1. RbNiF3 (Pm-3m): CHGNet 0.3.0 (machine-learned potential) elastic Debye temperature 317.2 K; vs experiment: RbNiF3 (P63/mmc): Debye temperature = 325 K (single crystal, calorimetric, low temperature, lattice part after subtracting calculated spin-wave specific heat, ac calorimetry)
2. Si2CSn (Pmm2): PET-OMat-S (machine-learned potential) elastic Debye temperature 324.1 K
3. CrN (I4/mmm): rVV10 elastic Debye temperature 779.8 K
4. In2CN (R-3m): GGA-PBE elastic Debye temperature 420.6 K
5. ordered In0.75Al0.25N (Pm): PET-OMat-S (machine-learned potential) elastic Debye temperature 446.4 K
6. WNbO4 (Cmmm): GGA-PBEsol elastic Debye temperature 574.4 K
7. B3P2As (Cm): GFN1-xTB (tight binding) elastic Debye temperature 845.1 K
8. RhCoAl2 (P4/mmm): GGA-PBE elastic Debye temperature 525.8 K
9. InB4Sb5 (Cm): SevenNet-l3i5 (machine-learned potential) elastic Debye temperature 292.9 K
10. Ga4PAs2Sb (Pm): GGA-PBE (remark: doubtful) elastic Debye temperature 313.3 K
11. γ-MoC (P-6m2): GGA-PBE elastic Debye temperature 804.5 K; vs experiment: MoC (phase not stated): Debye temperature = 620 K
12. ordered Mg0.2Zn0.8S (I-4m2): LDA elastic Debye temperature 360.0 K
13. CuAl3 (P4/mmm): PET-OMAD-S (machine-learned potential) elastic Debye temperature 418.5 K
14. LiAlSe2 (R-3m): LDA elastic Debye temperature 386.6 K
15. Sn3GeSi3 (Cm): PET-OMAD-S (machine-learned potential) elastic Debye temperature 268.1 K
16. MnTe (Fm-3m): GGA-PBEsol (remark: not the ground state) elastic Debye temperature 256.9 K; vs experiment: MnTe (hexagonal, P63/mmc): Debye temperature = 160 K
17. In3PAs2 (Imm2): GGA-PBEsol elastic Debye temperature 253.8 K
18. ordered Cd0.5Zn0.5Se (P3m1): Stillinger-Weber (force field) elastic Debye temperature 263.9 K
19. TaNb2C3 (Cm): SevenNet-0 (machine-learned potential) elastic Debye temperature 447.6 K
20. ordered Sc0.5In0.5N (P-4m2): GGA-PBEsol elastic Debye temperature 395.7 K
21. InGa2As2Sb (Imm2): PET-OMat-S (machine-learned potential) elastic Debye temperature 252.2 K
22. BiAl3O6 (R3): LDA elastic Debye temperature 610.0 K
23. BC8 Si: r²SCAN (remark: doubtful) elastic Debye temperature 649.1 K; vs experiment: Debye temperature = 517 K (polycrystal, calorimetric, low-temperature heat capacity)
24. ordered In0.2Ga0.6Al0.2As (R3m): PET-OMat-S (machine-learned potential) elastic Debye temperature 300.8 K